| Compound | Space group | Case | Theory | Remark | Result | experiment |
|---|---|---|---|---|---|---|
| InN<sub>2</sub>Sc | P4/mmm, tetragonal | uniaxial strain ε = +0.5% along [110] | DFT (LDA) | doubtful | m<sub>e</sub>* 0.23 m0 | - |
| I<sub>4</sub>LiNa<sub>3</sub> | P-43m, cubic | - | vdW-DF | - | volume 44 A^3/atom | - |
| potarite (HgPd) | P4/mmm, tetragonal | under biaxial strain of +1.5% in the (001) plane | WC | - | volume 17 A^3/atom | unstrained HgPd (P4/mmm): volume = 16.95 Å³/atom (diffraction) |
| LuO<sub>7</sub>ScSi<sub>2</sub> | C2, monoclinic | - | MACE-MPA-0 (machine-learned potential) | - | isotropic shear modulus μ (Hill approximation) 69.94 GPa; VRH Young's modulus 182.0 GPa; ν (Hill average) 0.301; longitudinal sound velocity v<sub>l</sub> (polycrystalline) 7.176 km/s; aggregate shear-wave velocity V<sub>S</sub> 3.826 km/s; Debye temperature Θ<sub>D</sub> from the average sound velocity 551.9 K | - |
| AgGa<sub>6</sub>Ir | P-6m2, hexagonal | at 4 gigapascals | PET-OMAD-S (machine-learned potential) | - | volume 16 A^3/atom | - |
| Au4PbBi | F-43m | +0.8% biaxial strain in the (001) plane | DFT-PBEsol | - | D(E) averaged from about 0.2 eV below to about 0.2 eV above E<sub>F</sub> 0.366 states/eV per atom | - |
| InNb<sub>6</sub>Pb | Pm-3, cubic | under biaxial strain of +1.5% in the (001) plane | DFT-PBEsol | - | D(E) averaged from about 0.2 eV below to about 0.2 eV above E<sub>F</sub> 1.433 states/eV per atom; E(ε) − E(0) 5.002 meV/atom; direction-averaged in-plane stress σ<sub>ip</sub> (positive for tension) 3.355 GPa | - |
| tungsten phosphide (WP) | P-6m2, hexagonal | uniaxial strain ε = -1% along [11-20] | DFT-PBE | - | lattice parameter a 3.246 angstrom; c-axis length 3.221 angstrom; mass density 12.22 g/cm^3; average nearest-neighbour interatomic distance 2.465 angstrom; shortest W nearest-neighbour distance 2.465 angstrom; longest W bond length in the first coordination shell 2.470 angstrom | unstrained WP (MnP-type, Pnma): density = 12.3 g/cm³ |
| N<sub>2</sub>ScY | P3m1, trigonal | fixed ScInN<sub>2</sub> cell | HSEsol | - | calculated band gap 3.9 eV | - |
| AlIn<sub>7</sub>N<sub>6</sub>Sb<sub>2</sub> | Pm, monoclinic | - | DFT (r2SCAN) | - | mass density 6.183 g/cm^3; average nearest-neighbour interatomic distance 2.175 angstrom; lattice parameter a 6.259 angstrom; lattice constant b 3.512 angstrom; c-axis length 14.31 angstrom; conventional unit cell angle β 98.49 deg | - |
| H<sub>2</sub>ScTa | Pmmm, orthorhombic | - | DFT-PBEsol | - | lattice parameter a 3.021 angstrom; lattice constant b 3.024 angstrom; c-axis length 4.889 angstrom; mass density 8.477 g/cm^3; average nearest-neighbour interatomic distance 1.923 angstrom; shortest Ta nearest-neighbour distance 1.901 angstrom | - |
| AsGaInP | P3m1, trigonal | - | DFT-PBE | - | lattice parameter a 4.119 angstrom; c-axis length 6.837 angstrom; mass density 4.800 g/cm^3; average nearest-neighbour interatomic distance 2.510 angstrom; shortest P nearest-neighbour distance 2.485 angstrom; longest P bond length in the first coordination shell 2.583 angstrom | - |
| AuTlSeTe | P3m1 | at 2 GPa | rVV10 | - | average band velocity magnitude at E<sub>F</sub> 2.800 10⁵ m/s | - |
| CGe2Si7 | R3m | - | DFT-PBEsol | - | heat of formation 0.2 eV/atom | - |
| Ag8S | Immm | started as Imm2 | DFT-PBEsol | - | volume 18 A^3/atom | - |
| tetragonal SrTiO3 | I4/mcm | -1.5% biaxial strain in the (001) plane | rigid-ion Morse (force field) | doubtful: this method may have relaxed the cell to another structure than the given one; without LO-TO splitting | ω<sub>max</sub>(Γ) 718 1/cm | unstrained SrTiO3 (cubic perovskite, Pm-3m): highest zone-centre phonon = 546 cm⁻¹ (earlier experimental reports) |
| AsBrInTl | Fmmm, orthorhombic | (100) plane strained biaxially by +2%, remaining dimensions unchanged | rVV10 | - | calculated band gap 0.0 eV | - |
| TaW2 | Fmmm | -0.75% biaxial strain in the (001) plane | DFT-PBE | - | volume 17 A^3/atom | - |
| hexagonal ReTaSe4 | P-6m2 | - | PBE+D3(BJ) | - | heat of formation -0.5 eV/atom | - |
| Ti<sub>2</sub>W | I4/mmm, tetragonal | under biaxial strain of -1.5% in the (001) plane | DFT-PBEsol | - | volume 16 A^3/atom | - |
| SiC | Pmm2 | - | MEAM (force field) | - | volume 11 A^3/atom | SiC (R3m): volume = 10.33 Å³/atom (diffraction) |
| ClCuGaP | R3m, rhombohedral | uniaxial strain ε = +4.5% along [0001] | DFT-PBE | - | volume 22 A^3/atom | - |
| Br<sub>4</sub>PbSn | P2/m, monoclinic | sheared by +5.4% between the [010] and [001] axes | rev-vdW-DF2 | - | average nearest-neighbour interatomic distance 3.011 angstrom; shortest Pb nearest-neighbour distance 3.036 angstrom; longest Pb bond length in the first coordination shell 3.073 angstrom | - |
| Hg5S3Se2 | R3m | - | MACE-MPA-0 (machine-learned potential) | - | volume 29 A^3/atom | - |
| Cd<sub>3</sub>O<sub>8</sub>Sn<sub>3</sub>Zn<sub>2</sub> | P4mm, tetragonal | at 4 gigapascals | r²SCAN+rVV10 | - | D(E) averaged from about 0.4 eV below to about 0.4 eV above E<sub>F</sub> 0.197 states/eV per atom | - |
| CrHfN<sub>2</sub> | P-6m2, hexagonal | - | DFT-PBE | - | volume 10 A^3/atom | - |
| Ca<sub>2</sub>Cl<sub>6</sub>Pb | P-3m1, trigonal | - | SevenNet-0 (machine-learned potential) | - | bulk modulus B<sub>0</sub> 37 GPa | - |
| C<sub>3</sub>HfTi<sub>2</sub> | I4/mmm, tetragonal | - | DFT-PBE | - | D(E) averaged from about 0.2 eV below to about 0.2 eV above E<sub>F</sub> 0.143 states/eV per atom; isotropic shear modulus μ (Hill approximation) 174.9 GPa; VRH Young's modulus 422.3 GPa; C11 472.3 GPa; C12 137.3 GPa; C13 109.5 GPa | - |
| Al<sub>2</sub>AsSb | R3m, rhombohedral | sheared by +3.6% between the [0001] and [1-100] axes | PET-OMat-S (machine-learned potential) | without LO-TO splitting | ω<sub>max</sub>(Γ) 348 1/cm | - |
| GaBBi2 | P3m1 | +0.8% biaxial strain in the (0001) plane | DFT-PBE | - | lattice parameter a 4.221 angstrom; c-axis length 7.072 angstrom; mass density 7.586 g/cm^3; average nearest-neighbour interatomic distance 2.515 angstrom; shortest Ga nearest-neighbour distance 2.697 angstrom; longest Ga bond length in the first coordination shell 2.781 angstrom | - |
| MgZn4O5 | R3m | - | DFT-PBE | - | volume 12 A^3/atom | - |
| Ca2TiZrO6 | P4/mmm | at 2 GPa | DFT-PBEsol | - | volume 12 A^3/atom | - |